DFT results

At the r2SCAN level, lithium manganese sulfide (LiMnS₂) in I-42d, tetragonal shows a mean atomic volume of 20 Å³ per atom.

At the LDA level, HgTiO3 in R3c shows a mean atomic volume of 11 Å³ per atom.

According to r2SCAN, potassium tantalum molybdenum oxide (KTaMoO₆) in Ima2, orthorhombic (non-spin-polarized) has a mean atomic volume of 16 Å³ per atom.

According to r2SCAN, ScReMn in Imma has a mean atomic volume of 16 Å³ per atom.

At the HSEsol level, rubidium lutetium hafnium oxide (RbLuHfO₄) in Pmc2₁, orthorhombic shows a mean atomic volume of 14 Å³ per atom.

At the HSE06+D3 level, zirconium selenide (ZrSe₂) in P-3m1, trigonal shows a mean atomic volume of 24 Å³ per atom.

At the PBE level, BS in R-3m, rhombohedral shows a mean atomic volume of 16 Å³ per atom.

At the r2SCAN level, AlLuO₃ perovskite shows a mean atomic volume of 10 Å³ per atom.

According to HSEsol, lutetium copper magnesium sulfide (LuCuMgS₃) in Cmcm, orthorhombic has a mean atomic volume of 17 Å³ per atom.

At the PBE level, tantalum iridium silicide (TaIrSi) in F-43m, cubic shows a mean atomic volume of 18 Å³ per atom. Experiment gives TaIrSi (Pnma) a volume of 14.64 Å³/atom (diffraction).

At the r2SCAN level, sodium copper sulfide (Na₂Cu₅S₅) in R3m, rhombohedral shows a mean atomic volume of 17 Å³ per atom.

According to r2SCAN+U, mercury iron tungsten oxide (Hg₂FeWO₆) in P-1, triclinic has a mean atomic volume of 12 Å³ per atom.

According to r2SCAN+U, manganese iron chromium oxide (Mn₃Fe₂CrO₈) in R3m, rhombohedral has a mean atomic volume of 11 Å³ per atom.

According to PBE, cubic PbCsI₃ has a mean atomic volume of 52 Å³ per atom. Measurements on PbCsI3 (Pnma) find a volume of 44.39 Å³/atom (293 K, diffraction).

According to r2SCAN, scandium vanadium nitride (ScV₄N₅) in R-3m, rhombohedral has a mean atomic volume of 9 Å³ per atom.

According to r2SCAN, CuMoO4 in P-1 has a mean atomic volume of 16 Å³ per atom.